1. zinc-blende indium phosphide (space group F-43m, No. 216): DFT-r2SCAN Hill-averaged shear modulus GH 35.00 GPa, isotropic Young's modulus in the Voigt–Reuss–Hill (VRH) scheme 89.76 GPa, C11 99.21 GPa, C12 53.50 GPa, C44 46.58 GPa, Hill-averaged Poisson ratio 0.282; vs observed: shear modulus 34.3 GPa (isotropic average of measured elastic constants), Young's modulus 93.8 GPa (zincblende, isotropic polycrystal average), C11 101.1 GPa, C12 57.6 GPa (cubic ZnS structure), C44 45.6 GPa (zincblende, 300 K), Poisson's ratio 0.36
2. ZnHgCdTe3 (space group P3m1, No. 156): Stillinger-Weber (force field) Hill-averaged shear modulus GH 17.92 GPa, isotropic Young's modulus in the Voigt–Reuss–Hill (VRH) scheme 47.63 GPa, C11 76.83 GPa, C12 35.69 GPa, C13 30.87 GPa, C33 70.67 GPa
3. Na2GeS3 (space group Cmc21, No. 36): MACE-MPA-0 (machine-learned potential) Hill-averaged shear modulus GH 11.36 GPa, isotropic Young's modulus in the Voigt–Reuss–Hill (VRH) scheme 30.02 GPa, maximum zone-centre vibrational frequency of the computational cell 385.6 1/cm, Hill-averaged Poisson ratio 0.321, speed of sound (longitudinal, polycrystalline) 4.311 km s⁻¹, polycrystalline transverse sound velocity 2.215 km s⁻¹
4. Mo3TiCN (space group Imm2, No. 44): PET-OMAD-S (machine-learned potential) Hill-averaged shear modulus GH 113.9 GPa, isotropic Young's modulus in the Voigt–Reuss–Hill (VRH) scheme 294.7 GPa
5. ordered Fe2Al0.5Ga0.5O4 (space group F-43m, No. 216): PET-OMat-S (machine-learned potential) Hill-averaged shear modulus GH 69.59 GPa, isotropic Young's modulus in the Voigt–Reuss–Hill (VRH) scheme 179.8 GPa, maximum zone-centre vibrational frequency of the computational cell 662.0 1/cm, E_mix (ref. Fe2AlO4 and Fe2GaO4, both Fd-3m) 2.013 meV atom⁻¹, Hill-averaged Poisson ratio 0.291, speed of sound (longitudinal, polycrystalline) 6.858 km s⁻¹
6. SnGe2O6 (space group C2, No. 5): DFT-PBEsol Hill-averaged shear modulus GH 13.60 GPa, isotropic Young's modulus in the Voigt–Reuss–Hill (VRH) scheme 35.14 GPa, Hill-averaged Poisson ratio 0.292, speed of sound (longitudinal, polycrystalline) 3.197 km s⁻¹, polycrystalline transverse sound velocity 1.734 km s⁻¹, Debye characteristic temperature from elastic data 235.2 K
7. TiZrNiCoO6 (space group R3, No. 146): rigid-ion Morse (force field) Hill-averaged shear modulus GH 68.29 GPa, isotropic Young's modulus in the Voigt–Reuss–Hill (VRH) scheme 178.6 GPa, C11 306.5 GPa, C12 126.3 GPa, C13 81.68 GPa, C33 228.0 GPa
8. Pb3CdSe4 (space group Pm-3m, No. 221): PET-OMAD-S (machine-learned potential) Hill-averaged shear modulus GH 23.59 GPa, isotropic Young's modulus in the Voigt–Reuss–Hill (VRH) scheme 61.30 GPa, maximum zone-centre vibrational frequency of the computational cell 97.96 1/cm, Hill-averaged Poisson ratio 0.299, speed of sound (longitudinal, polycrystalline) 3.194 km s⁻¹, polycrystalline transverse sound velocity 1.710 km s⁻¹
9. Mo7RuN8 (space group P-3m1): PET-OMat-S (machine-learned potential) Hill-averaged shear modulus GH 162.0 GPa, isotropic Young's modulus in the Voigt–Reuss–Hill (VRH) scheme 419.1 GPa, C11 550.5 GPa, C12 223.4 GPa, C13 207.2 GPa, C33 681.5 GPa
10. SnHgNP (space group P3m1, No. 156): DFT-PBE (remark: doubtful) Hill-averaged shear modulus GH 26.43 GPa, isotropic Young's modulus in the Voigt–Reuss–Hill (VRH) scheme 69.71 GPa, C11 108.7 GPa, C12 47.79 GPa, C13 32.35 GPa, C33 134.2 GPa
11. ScLuGeSiO7 (space group P1, No. 1): MACE-MPA-0 (machine-learned potential) Hill-averaged shear modulus GH 59.65 GPa, isotropic Young's modulus in the Voigt–Reuss–Hill (VRH) scheme 157.4 GPa, maximum zone-centre vibrational frequency of the computational cell 980.0 1/cm, E_mix (ref. Sc2GeSiO7 and Lu2GeSiO7, both Cm) -0.874 meV atom⁻¹, Hill-averaged Poisson ratio 0.320, speed of sound (longitudinal, polycrystalline) 6.624 km s⁻¹
12. ordered Na0.5Li0.5TaO3 (space group R3, No. 146): DFT-PBEsol Hill-averaged shear modulus GH 39.59 GPa, isotropic Young's modulus in the Voigt–Reuss–Hill (VRH) scheme 103.0 GPa, C11 222.2 GPa, C12 115.9 GPa, C13 26.53 GPa, C33 98.09 GPa
13. Ga2CaSb2 (space group R-3m, No. 166): PET-MAD-S 1.6 (machine-learned potential) Hill-averaged shear modulus GH 25.37 GPa, isotropic Young's modulus in the Voigt–Reuss–Hill (VRH) scheme 64.33 GPa, C11 90.63 GPa, C12 25.07 GPa, C13 32.00 GPa, C33 60.88 GPa
14. IrCo2PdSi8 (space group P2/m, No. 10): MACE-MPA-0 (machine-learned potential) Hill-averaged shear modulus GH 41.63 GPa, isotropic Young's modulus in the Voigt–Reuss–Hill (VRH) scheme 115.6 GPa, maximum zone-centre vibrational frequency of the computational cell 361.3 1/cm, E_mix (ref. PdCo3Si8 and PdIr3Si8, both Cmmm) 5.822 meV atom⁻¹
15. AlVScAs (space group Pmn21, No. 31): MACE-MPA-0 (machine-learned potential) Hill-averaged shear modulus GH 44.78 GPa, isotropic Young's modulus in the Voigt–Reuss–Hill (VRH) scheme 117.5 GPa
16. Ni3CoMoV (space group C2, No. 5): PET-OMat-S (machine-learned potential) Hill-averaged shear modulus GH 86.16 GPa, isotropic Young's modulus in the Voigt–Reuss–Hill (VRH) scheme 227.9 GPa, maximum zone-centre vibrational frequency of the computational cell 279.1 1/cm, E_mix (ref. VMoNi4 and VMoCo4, both C2/m) 5.608 meV atom⁻¹, Hill-averaged Poisson ratio 0.323, speed of sound (longitudinal, polycrystalline) 6.061 km s⁻¹
17. MoNbAs2 (space group P21/m, No. 11): PET-MAD-S 1.6 (machine-learned potential) Hill-averaged shear modulus GH 71.82 GPa, isotropic Young's modulus in the Voigt–Reuss–Hill (VRH) scheme 184.3 GPa
18. ordered CaTe0.75Se0.25 (space group Pm-3m, No. 221): PET-OMat-S (machine-learned potential) Hill-averaged shear modulus GH 24.64 GPa, isotropic Young's modulus in the Voigt–Reuss–Hill (VRH) scheme 60.43 GPa, maximum zone-centre vibrational frequency of the computational cell 178.3 1/cm, E_mix (ref. CaSe and CaTe, both Fm-3m) 30.25 meV atom⁻¹, Hill-averaged Poisson ratio 0.226, speed of sound (longitudinal, polycrystalline) 4.110 km s⁻¹
19. ordered Sc0.4In0.2Ga0.4N (space group Cm, No. 8): PET-OMAD-S+D3(BJ) (machine-learned potential) Hill-averaged shear modulus GH 112.5 GPa, isotropic Young's modulus in the Voigt–Reuss–Hill (VRH) scheme 283.4 GPa, maximum zone-centre vibrational frequency of the computational cell 636.9 1/cm, Hill-averaged Poisson ratio 0.260, speed of sound (longitudinal, polycrystalline) 7.301 km s⁻¹, polycrystalline transverse sound velocity 4.160 km s⁻¹
20. Ni2PtCo3Fe2 (space group Fmm2, No. 42): PET-OMat-S (machine-learned potential) Hill-averaged shear modulus GH 79.41 GPa, isotropic Young's modulus in the Voigt–Reuss–Hill (VRH) scheme 195.6 GPa, maximum zone-centre vibrational frequency of the computational cell 275.1 1/cm, E_mix (ref. FePt2Ni and FeCo2Ni, both Pmm2) -6.045 meV atom⁻¹
21. Ga5P4Sb (space group I-4m2): SevenNet-0 (machine-learned potential) Hill-averaged shear modulus GH 24.96 GPa, isotropic Young's modulus in the Voigt–Reuss–Hill (VRH) scheme 66.45 GPa, C11 102.9 GPa, C12 42.78 GPa, C13 51.16 GPa, C33 93.55 GPa
22. MgZn4O5 (space group Cm): MACE-MPA-0 (machine-learned potential) Hill-averaged shear modulus GH 42.94 GPa, isotropic Young's modulus in the Voigt–Reuss–Hill (VRH) scheme 115.8 GPa, Hill-averaged Poisson ratio 0.348
23. indium sulfide (space group R-3c, No. 167): DFT-PBEsol Hill-averaged shear modulus GH 25.21 GPa, isotropic Young's modulus in the Voigt–Reuss–Hill (VRH) scheme 68.46 GPa, C11 126.6 GPa, C12 73.09 GPa, C13 53.81 GPa, C33 112.0 GPa
24. MgHgSeTe (space group Cm): DFT-PBE Hill-averaged shear modulus GH 13.67 GPa, isotropic Young's modulus in the Voigt–Reuss–Hill (VRH) scheme 36.56 GPa
25. SnZrS2Se2 (space group Pm, No. 6): PET-OMAD-S+D3(BJ) (machine-learned potential) Hill-averaged shear modulus GH 24.34 GPa, isotropic Young's modulus in the Voigt–Reuss–Hill (VRH) scheme 61.41 GPa, Hill-averaged Poisson ratio 0.262
26. Nb3Ta3As5P (space group Cm, No. 8): PET-OMat-S (machine-learned potential) Hill-averaged shear modulus GH 93.83 GPa, isotropic Young's modulus in the Voigt–Reuss–Hill (VRH) scheme 238.3 GPa, maximum zone-centre vibrational frequency of the computational cell 352.2 1/cm, E_mix (ref. TaNbP2 and TaNbAs2, both Cm) 3.833 meV atom⁻¹, Hill-averaged Poisson ratio 0.270, speed of sound (longitudinal, polycrystalline) 5.533 km s⁻¹
27. cubic inverse perovskite Ca3SiO: MACE-MPA-0 (machine-learned potential) Hill-averaged shear modulus GH 40.37 GPa, isotropic Young's modulus in the Voigt–Reuss–Hill (VRH) scheme 97.75 GPa, C11 104.8 GPa, C12 32.04 GPa, C44 43.28 GPa, Hill-averaged Poisson ratio 0.211
28. FePtGa2 (space group P4/mmm): SevenNet-0 (machine-learned potential) Hill-averaged shear modulus GH 31.39 GPa, isotropic Young's modulus in the Voigt–Reuss–Hill (VRH) scheme 86.18 GPa, C11 131.5 GPa, C12 93.29 GPa, C13 107.6 GPa, C33 142.7 GPa
29. CuTi (space group Pnma, No. 62): PET-OMAD-S (machine-learned potential) Hill-averaged shear modulus GH 46.60 GPa, isotropic Young's modulus in the Voigt–Reuss–Hill (VRH) scheme 124.8 GPa, Hill-averaged Poisson ratio 0.340, speed of sound (longitudinal, polycrystalline) 5.348 km s⁻¹, polycrystalline transverse sound velocity 2.636 km s⁻¹, Debye characteristic temperature from elastic data 367.4 K; vs observed: Cu0.5Ti0.5 (alloy, amorphous): Debye temperature 326 K (calorimetric, melt-spun ribbon, from low-temperature T^3 term, pulse calorimetry); CuTi (amorphous): Young's modulus 98.6 GPa (metallic glass), Poisson's ratio 0.36 (293 K)
30. ordered Hg0.75Zn0.25Se0.5S0.5 (space group Pm, No. 6): Stillinger-Weber (force field) Hill-averaged shear modulus GH 23.53 GPa, isotropic Young's modulus in the Voigt–Reuss–Hill (VRH) scheme 62.87 GPa, maximum zone-centre vibrational frequency of the computational cell 395.3 1/cm, Hill-averaged Poisson ratio 0.336, speed of sound (longitudinal, polycrystalline) 3.607 km s⁻¹, polycrystalline transverse sound velocity 1.793 km s⁻¹
31. ordered Cd0.25Zn0.75S0.5Te0.5 (space group Cmm2, No. 35): PET-OMAD-S (machine-learned potential) Hill-averaged shear modulus GH 22.79 GPa, isotropic Young's modulus in the Voigt–Reuss–Hill (VRH) scheme 60.28 GPa
32. PdNiCo2Fe4 (space group Pmma, No. 51): EAM (force field) Hill-averaged shear modulus GH 43.01 GPa, isotropic Young's modulus in the Voigt–Reuss–Hill (VRH) scheme 117.4 GPa, maximum zone-centre vibrational frequency of the computational cell 277.5 1/cm, Hill-averaged Poisson ratio 0.365, speed of sound (longitudinal, polycrystalline) 4.797 km s⁻¹, polycrystalline transverse sound velocity 2.212 km s⁻¹